Calculations on the YTaO4 (001) surface (space group No. 4) (15.9 Å slab) with DFT-PBEsol yield an IP of 3.60 eV.
Calculations on the InSb (001) surface (space group No. 205) (7.9 Å slab) with DFT-PBE yield an IP of 4.41 eV. When InSb (F-43m) is measured, the ionisation energy is 4.77 eV.
With DFT (LDA), we obtain for a sheet of BiSbSeTe2 (space group R3m) (1 layer) (remark: doubtful) an IP of 5.40 eV.
Calculations on a 2D sheet of ordered W0.5Mo0.5Te2 (space group No. 12) (1-layer) with HSE06@PBE yield an IP of 4.88 eV.
With DFT-HSE06, we obtain for a 2D sheet of Bi2Sb4Se9 an IP of 5.92 eV.
With r2SCAN+D3(BJ)-ATM, we obtain for the LaTaO4 (010) surface (space group No. 13) (11.3 Å slab) an IP of 7.04 eV.
With DFT-r2SCAN, we obtain for a 2D sheet of TiGaCl6 (space group No. 146) (thickness of 2 layers) an IP of 5.75 eV.
With r2SCAN+rVV10, we obtain for a 2D sheet of BiTeI (space group No. 156) (1-layer) (remark: doubtful) an IP of 5.83 eV.
With DFT-PBE, we obtain for the SnGe2SeTe2 (11-20) surface (space group No. 156) (6.3 Å slab) an IP of 4.51 eV.
Calculations on the AlTaN2O (010) surface (space group No. 9) (12.2 Å slab) with DFT-PBE yield an IP of 5.08 eV.
Calculations on a 2D sheet of ordered W0.5Mo0.5Se2 (space group No. 51) (thickness of 2 layers) with HSE06@PBE yield an IP of 5.16 eV.
With DFT-PBE, we obtain for a 2D sheet of orthorhombic SnSe (space group No. 62) (thickness of 2 layers) an IP of 4.28 eV. When SnSe (orthorhombic (GeS-type, Pnma)) is measured, the ionisation energy is 4.92 eV ((100) face, XPS secondary cut-off).
Calculations on the β-Ga2O3 (100) surface (11.8 Å slab) with DFT-PBE yield an IP of 6.94 eV.
With r2SCAN+rVV10, we obtain for a sheet of ZrSnS4 (space group P2/m) (3 layers) an IP of 6.91 eV.
With HSEsol, we obtain for a 2D sheet of ordered InTe0.5Se0.5 (space group No. 31) (thickness of 2 layers) an IP of 5.78 eV.
Calculations on the ferroelectric LiTaO3 (11-20) surface (space group No. 161) (7.8 Å slab) with DFT-HSE06 yield an IP of 8.11 eV.
Calculations on the (001) surface of GeSiO4 (space group P21) (7.0 Å film) with DFT-PBEsol yield an IP of 8.07 eV.
With HSE06@PBE, we obtain for the phenacite-type Ge3N4 (0001) surface (6.2 Å slab) an IP of 7.04 eV.
With rSCAN, we obtain for a 2D sheet of WSeTe (space group No. 164) (thickness of 2 layers) an IP of 4.30 eV.
Calculations on the anatase-type ZrO2 (001) surface (space group No. 141) (16.2 Å slab) with TPSS yield an IP of 5.90 eV.
With optB86b-vdW, we obtain for a 2D sheet of MoSeTe (space group No. 160) (thickness of 2 layers) (remark: doubtful) an IP of 5.63 eV.
Calculations on the (11-20) surface of Al5PAs4 (space group R3m) (6.0 Å film) with DFT-PBE yield an IP of 5.39 eV.
With PBE+D3, we obtain for the MgHgZnTe3 (11-20) surface (space group No. 156) (4.5 Å slab) an IP of 5.36 eV.
With DFT-PBE, we obtain for a (100)-oriented surface of TiO2(B) (17.6 Å slab) an IP of 7.45 eV. Measurements on TiO2 (anatase, I41/amd) find an ionisation energy of 7.3 eV (valence band maximum relative to vacuum).
Calculations on the ordered Ge0.25Si0.75 (11-20) surface (space group No. 160) (7.8-Å-thick slab passivated with hydrogen) with r2SCAN+rVV10 yield an IP of 4.79 eV.
Calculations on the rock salt YN (001) surface (space group No. 225) (12.1 Å slab) with BLYP yield an IP of 2.61 eV.
With DFT (LDA), we obtain for a (110)-oriented surface of stishovite (SiO2) (space group No. 136) (11.8 Å slab) an IP of 8.25 eV. In experiments on SiO2 (amorphous), the ionisation energy is 9.4 eV.
Calculations on the rutile HfO2 (001) surface (11.2 Å slab) with DFT-r2SCAN yield an IP of 5.72 eV.
Calculations on the ordered In0.5Ga0.5Sb (11-20) surface (space group No. 156) (4.5 Å slab) with HSE06+D3(BJ) yield an IP of 5.47 eV.
Calculations on the hexagonal-diamond Ge (0001) surface (10.0-Å-thick slab passivated with hydrogen) with rSCAN yield an IP of 4.57 eV.
With DFT-PBE, we obtain for a 2D sheet of BN (space group No. 42) (thickness of 4 layers) an IP of 5.70 eV.
Calculations on the MgAs2O6 (100) surface (space group No. 136) (8.9 Å slab) with DFT-PBEsol yield an IP of 8.20 eV.